When ZnCdFe4O8 (space group F-43m) is calculated with MACE-MPA-0 (machine-learned potential) (remark: not the ground state), the Hill-averaged shear modulus GH is 62.19 GPa, the E_VRH is 164.6 GPa, the C11 is 210.3 GPa, the C12 is 127.8 GPa, the C44 is 81.94 GPa and the VRH Poisson's ratio is 0.323.
We ran SevenNet-0 (machine-learned potential) on WC-type niobium nitride and found that its Hill-averaged shear modulus GH is 152.5 GPa, its E_VRH is 394.1 GPa, its C11 is 472.8 GPa, its C12 is 210.8 GPa, its C13 is 196.1 GPa and its C33 is 742.7 GPa. In experiments on NbN (hexagonal epsilon, P63/mmc), the shear modulus is 201 GPa (ceramic, 300 K, ultrasonic measurements). In experiments on NbN (hexagonal), the Young's modulus is 480 GPa.
We ran MACE-MPA-0 (machine-learned potential) on scandium tantalate (space group Cmmm, No. 65) and found that its Hill-averaged shear modulus GH is 89.83 GPa and its E_VRH is 232.4 GPa.
When Zr3N4 (space group Fd-3m) is calculated with GGA-PBE, the Hill-averaged shear modulus GH is 84.92 GPa, the E_VRH is 223.7 GPa, the C11 is 288.3 GPa, the C12 is 161.9 GPa and the C44 is 103.5 GPa. Experimentally, Zr3N4 (Pnma) has a Young's modulus of 171.5 GPa (film, mean of five paired hardness and modulus readings).
When B1 In1 P2 (space group P4̄m2, No. 115) is calculated with PET-MAD-S 1.6 (machine-learned potential), the Hill-averaged shear modulus GH is 58.02 GPa, the E_VRH is 146.3 GPa, the C11 is 175.9 GPa, the C12 is 45.43 GPa, the C13 is 69.35 GPa and the C33 is 205.0 GPa.
We ran rigid-ion Morse (force field) on Zr4GeO10 (space group R-3m) and found that its Hill-averaged shear modulus GH is 137.0 GPa, its E_VRH is 355.9 GPa, its C11 is 451.2 GPa, its C12 is 188.4 GPa, its C13 is 234.6 GPa and its C33 is 441.0 GPa.
We ran GGA-PBE on B-type yttrium oxide and found that its Hill-averaged shear modulus GH is 63.00 GPa, its E_VRH is 164.7 GPa, its ΔE (vs. Ia3̄ phase) is 48.14 meV per atom, its VRH Poisson's ratio is 0.307 and its longitudinal sound velocity vl (polycrystalline) is 6.496 km/s. When Y2O3 (Ia-3) is measured, the shear modulus is 67 GPa, the Young's modulus is 173 GPa and the longitudinal speed of sound is 6.876 km/s (polycrystal, 99.99% dense, ultrasonic pulse-echo). When Y2O3 (cubic, Ia-3) is measured, the Poisson's ratio is 0.3 (293 to 1273 K).
When O9 Te1 W2 (space group Cmmm, No. 65) is calculated with PET-OMat-S (machine-learned potential), the Hill-averaged shear modulus GH is 133.1 GPa, the E_VRH is 327.2 GPa, the VRH Poisson's ratio is 0.229, the longitudinal sound velocity vl (polycrystalline) is 7.787 km/s, the transverse sound velocity vt of the polycrystalline aggregate is 4.618 km/s and the θD from the mean sound velocity is 629.2 K.
We ran GGA-PBEsol on cubic perovskite strontium zirconate and found that its Hill-averaged shear modulus GH is 94.51 GPa, its E_VRH is 238.0 GPa, its C11 is 343.2 GPa, its C12 is 75.27 GPa and its C44 is 74.60 GPa. In experiments on SrZrO3 (perovskite, Pnma), the Young's modulus is 170 GPa.
We ran PET-OMat-S (machine-learned potential) on alpha-PbO2-type silica and found that its Hill-averaged shear modulus GH is 208.3 GPa, its E_VRH is 504.9 GPa, its VRH Poisson's ratio is 0.212, its longitudinal sound velocity vl (polycrystalline) is 11.63 km/s, its transverse sound velocity vt of the polycrystalline aggregate is 7.030 km/s and its θD from the mean sound velocity is 1162 K. Measurements on SiO2 (amorphous) find a Young's modulus of 73.1 GPa (293 K), a Poisson's ratio of 0.17 and a transverse speed of sound of 3764 m/s (293 K, fused silica). Measurements on SiO2 (amorphous, vitreous) find a shear modulus of 31 GPa (298 K). Measurements on SiO2 (quartz, P3121) find a longitudinal speed of sound of 5.8 km/s. Measurements on SiO2 (α, P3121) find a Debye temperature of 572 K (calorimetric, from low-temperature specific heat).
When Ga1 Li2 Mg1 (space group P6₃/mmc, No. 194) is calculated with PET-MAD-S 1.6 (machine-learned potential), the Hill-averaged shear modulus GH is 13.96 GPa, the E_VRH is 36.52 GPa, the C11 is 73.71 GPa, the C12 is 36.63 GPa, the C13 is 3.17 GPa and the C33 is 61.61 GPa.
When Hf1 Mn1 O3 (space group R3c, No. 161) is calculated with MACE-MPA-0 (machine-learned potential) (remark: not the ground state), the Hill-averaged shear modulus GH is 69.59 GPa, the E_VRH is 183.8 GPa, the C11 is 294.6 GPa, the C12 is 146.7 GPa, the C13 is 121.4 GPa and the C33 is 204.3 GPa.
We ran SevenNet-l3i5 (machine-learned potential) on In1 N6 Sc2 Y3 (space group Cm, No. 8) and found that its Hill-averaged shear modulus GH is 98.72 GPa and its E_VRH is 246.7 GPa.
We ran SevenNet-0 (machine-learned potential) on Co4 Fe3 Pd4 Pt1 (space group Pmm2, No. 25) and found that its Hill-averaged shear modulus GH is 49.31 GPa, its E_VRH is 132.1 GPa, its VRH Poisson's ratio is 0.339, its longitudinal sound velocity vl (polycrystalline) is 4.351 km/s, its transverse sound velocity vt of the polycrystalline aggregate is 2.146 km/s and its θD from the mean sound velocity is 303.2 K.
We ran SevenNet-l3i5 (machine-learned potential) on Ru2Co3Ni3 (space group P-4m2) and found that its Hill-averaged shear modulus GH is 104.1 GPa, its E_VRH is 272.4 GPa, its C11 is 315.9 GPa, its C12 is 202.9 GPa, its C13 is 193.7 GPa and its C33 is 318.2 GPa.
When Al2 Ga1 N4 Y1 (space group C2/m, No. 12) is calculated with PET-OMAD-S (machine-learned potential), the Hill-averaged shear modulus GH is 122.0 GPa, the E_VRH is 303.6 GPa, the VRH Poisson's ratio is 0.243, the longitudinal sound velocity vl (polycrystalline) is 8.082 km/s, the transverse sound velocity vt of the polycrystalline aggregate is 4.706 km/s and the θD from the mean sound velocity is 718.6 K.
We ran PET-OMAD-S (machine-learned potential) on Li2ScTaS4 (space group P2/m) and found that its Hill-averaged shear modulus GH is 42.22 GPa and its E_VRH is 104.5 GPa.
We ran MACE-MPA-0 (machine-learned potential) on Cd2 O7 Zn5 (space group R3m, No. 160) and found that its Hill-averaged shear modulus GH is 31.25 GPa, its E_VRH is 85.72 GPa, its C11 is 162.9 GPa, its C12 is 82.28 GPa, its C13 is 79.34 GPa and its C33 is 198.3 GPa.
We ran WC on indium phosphide (space group P6₃mc, No. 186) (using the InAs cell parameters) (remark: doubtful) and found that its Hill-averaged shear modulus GH is 27.13 GPa, its E_VRH is 64.60 GPa, its C11 is 75.84 GPa, its C12 is 20.61 GPa, its C13 is 9.04 GPa and its C33 is 83.93 GPa. When unstrained InP (F-43m) is measured, the shear modulus is 34.3 GPa (isotropic average of measured elastic constants) and the Young's modulus is 89 GPa.
We ran PET-MAD-S 1.6 (machine-learned potential) on HfMo2N3 (space group Cm) and found that its Hill-averaged shear modulus GH is 151.0 GPa, its E_VRH is 381.4 GPa, its E_rel (reference: C2/m ordering, 33% unlike pairs) is -19.10 meV per atom, its VRH Poisson's ratio is 0.263, its longitudinal sound velocity vl (polycrystalline) is 6.643 km/s and its transverse sound velocity vt of the polycrystalline aggregate is 3.766 km/s.
When bcc tantalum is calculated with PET-OMAD-S (machine-learned potential), the Hill-averaged shear modulus GH is 25.76 GPa, the E_VRH is 73.71 GPa, the C11 is 205.3 GPa, the C12 is 163.4 GPa, the C44 is 29.55 GPa and the VRH Poisson's ratio is 0.431. When it is measured, the shear modulus is 70 GPa, the Young's modulus is 186 GPa (body-centered cubic, 298 K), the C11 is 267 GPa (bcc), the C12 is 157.4 GPa (single crystal, 300 K), the C44 is 82.5 GPa (single crystal) and the Poisson's ratio is 0.35 (body-centered cubic).
We ran GGA-PBE on Cd1 Hg1 Se1 Te1 (space group Pmm2, No. 25) (remark: doubtful) and found that its Hill-averaged shear modulus GH is 12.84 GPa, its E_VRH is 34.68 GPa, its VRH Poisson's ratio is 0.350, its longitudinal sound velocity vl (polycrystalline) is 2.938 km/s, its transverse sound velocity vt of the polycrystalline aggregate is 1.410 km/s and its θD from the mean sound velocity is 146.6 K.
We ran PET-OMat-S (machine-learned potential) on Na1 O4 V1 Zn1 (space group Cmcm, No. 63) and found that its Hill-averaged shear modulus GH is 18.91 GPa, its E_VRH is 52.21 GPa, its VRH Poisson's ratio is 0.381, its longitudinal sound velocity vl (polycrystalline) is 5.069 km/s, its transverse sound velocity vt of the polycrystalline aggregate is 2.227 km/s and its θD from the mean sound velocity is 321.2 K.
When C1 Co3 Zn1 (space group Pm3̄m, No. 221) is calculated with MACE-MPA-0 (machine-learned potential), the Hill-averaged shear modulus GH is 91.66 GPa, the E_VRH is 238.8 GPa, the C11 is 369.1 GPa, the C12 is 118.3 GPa, the C44 is 74.18 GPa and the VRH Poisson's ratio is 0.303.
We ran PET-MAD-S 1.6 (machine-learned potential) on Al2 Ga2 In1 Sb5 (space group R3m, No. 160) and found that its Hill-averaged shear modulus GH is 25.24 GPa, its E_VRH is 64.33 GPa, its C11 is 85.55 GPa, its C12 is 30.21 GPa, its C13 is 25.43 GPa and its C33 is 95.05 GPa.
We ran r²SCAN on H4 Li2 Pd1 (space group I4/mmm, No. 139) and found that its Hill-averaged shear modulus GH is 12.33 GPa, its E_VRH is 32.74 GPa, its C11 is 89.03 GPa, its C12 is 5.87 GPa and its C13 is 6.91 GPa.
When Hf1 N2 Zr1 (space group P6̄m2, No. 187) is calculated with SevenNet-l3i5 (machine-learned potential), the Hill-averaged shear modulus GH is 134.1 GPa, the E_VRH is 344.9 GPa, the C11 is 449.1 GPa, the C12 is 177.2 GPa, the C13 is 162.8 GPa and the C33 is 513.4 GPa.
We ran MACE-MPA-0 (machine-learned potential) on Mo1 N2 Nb1 (space group P6̄m2, No. 187) and found that its Hill-averaged shear modulus GH is 109.4 GPa, its E_VRH is 295.5 GPa, its C11 is 510.7 GPa, its C12 is 238.0 GPa, its C13 is 239.1 GPa and its C33 is 525.8 GPa.
We ran SevenNet-l3i5 (machine-learned potential) on NaSnS2 (space group Imma) and found that its Hill-averaged shear modulus GH is 23.76 GPa, its E_VRH is 60.42 GPa, its Γ-point frequency of the computational cell's topmost phonon branch is 252.6 cm⁻¹, its total energy with respect to the R3̄m-ordered phase is -24.37 meV per atom, its VRH Poisson's ratio is 0.272 and its longitudinal sound velocity vl (polycrystalline) is 4.458 km/s.
When Cd2 Se1 Te1 (space group P3m1, No. 156) is calculated with SevenNet-l3i5 (machine-learned potential), the Hill-averaged shear modulus GH is 11.97 GPa, the E_VRH is 32.42 GPa, the C11 is 53.56 GPa, the C12 is 32.05 GPa, the C13 is 24.80 GPa and the C33 is 62.70 GPa.
We ran MACE-MPA-0 (machine-learned potential) on Ge2 O8 Si1 Sn1 (space group Imm2, No. 44) and found that its Hill-averaged shear modulus GH is 121.5 GPa and its E_VRH is 305.9 GPa.
We ran PET-OMat-S (machine-learned potential) on Cd1 Er1 In1 Y1 (space group F4̄3m, No. 216) and found that its Hill-averaged shear modulus GH is 23.02 GPa, its E_VRH is 60.88 GPa, its C11 is 66.31 GPa, its C12 is 52.46 GPa, its C44 is 48.36 GPa and its VRH Poisson's ratio is 0.322.